Computed values

With HISS, we obtain for Rb₂CaMgF₆ in Fm3̄m, #225 a calculated band gap of 10.36 eV. With RPA@r²SCAN, we obtain for 2H delafossite CuGaO₂ a formation energy of -1.58 eV per atom. Calculations on SnO₂ in Fddd, #70 with DFT-LDA yield a volume of 13.4 Å³ per atom. Experiment gives SnO2 (P42/mnm) a volume of 11.91 Å³/atom (diffraction). Calculations on GaAlP2 in Pmm2 with PET-OMAD-S (machine-learned potential) yield a bulk modulus of 80 GPa.